According to PET-MAD-S 1.6 (machine-learned potential), TaC (P-6m2) (on the lattice of WC) (remark: without LO-TO splitting) has a top zone-centre optical mode of 556 cm⁻¹.
According to DFT (r2SCAN), Ti2ZrHfO8 (I-4m2) has a calculated energy gap of 3.99 eV.
At the vdW-DF-cx level, BN (Fmm2) (-1% uniaxial strain along [010]) shows a lowest Γ-point phonon frequency excluding acoustic modes (imaginary reported as negative) of 700.6 cm⁻¹.
According to DFT (PBE), NiCo7Fe8 (P4/mmm) has a net spin moment of 2.18 μ_B/atom.
According to DFT (PBE), cubic Laves phase Co2Nb (under biaxial strain of +1% in the (001) plane) has an atomic volume of 12.8 Å3/atom. Experimentally, unstrained Co2Nb (Fd-3m) has a volume of 12.95 Å³/atom (diffraction).
At the DFT (PBE) level, GaAlSc4N6 (C2/m) shows a density ρ of 4.669 g/cm^3, an average distance from each atom to its closest neighbor of 2.176 Å, a lattice constant a of 16.06 Å, a b lattice parameter of 3.130 Å, a lattice parameter c of 5.421 Å and an angle β between the conventional lattice vectors a and c of 109.7 deg.
At the PET-MAD-S 1.6+D3(BJ) (machine-learned potential) level, Bi2SSeTe (R3m) shows a lowest Γ-point phonon frequency excluding acoustic modes (imaginary reported as negative) of 38.19 cm⁻¹.
At the SevenNet-0 (machine-learned potential) level, WCa2N2 (C2/m) (under biaxial strain of +3% in the (100) plane) shows a strain energy Es of 10.58 meV/atom and a half-trace of the in-plane stress tensor (compression negative) of 3.117 GPa.
According to SevenNet-0 (machine-learned potential), L12 InAg3 has a bulk modulus K of 79 GPa.
According to revPBE, Hf2LaNaO6 (Amm2) has a calculated lowest direct band-gap energy E_dir of 4.061 eV.
According to DFT (PBE), wurtzite AlN (P63mc) has an E_f of -1.41 eV per atom. Experimentally, AlN (P63mc) has a formation enthalpy of -311.1 kJ/mol, or -1.612 eV/atom (high-temperature oxide melt drop solution calorimetry).
According to DFT (PBEsol), Pb2CaLi (F-43m) has an E_f of -0.28 eV per atom.
At the DFT (LDA) level, CuNi2Co2 (R3m) (under biaxial strain of +1.5% in the (0001) plane) shows a net spin moment of 0.86 μ_B/atom.
At the PBE+D3(BJ) level, ZrTiS4 (P3m1) (+1.5% axial strain along [11-20] at fixed cross-section) (remark: doubtful: the gap is so narrow that the bands may be inverted) shows a harmonic average of the effective mass of holes over crystal directions of 0.581 mₑ.
At the MACE-MPA-0 (machine-learned potential) level, CrCu2O4 (C2/c) shows a lowest Γ-point phonon frequency excluding acoustic modes (imaginary reported as negative) of 121.7 cm⁻¹.
According to rVV10, hexagonal GeSb4Te7 (P-3m1) has a density ρ of 6.054 g/cm^3, an average distance from each atom to its closest neighbor of 3.072 Å, a lattice constant a of 4.377 Å, a lattice parameter c of 24.02 Å and a mean bond length between the Sb site and its 6 nearest neighbours of 3.151 Å. In the lab, GeSb4Te7 (P-3m1) shows a density of 6.503 g/cm³ (trigonal, calculated from lattice parameters) and a = 4.21, c = 23.65 Å (hexagonal).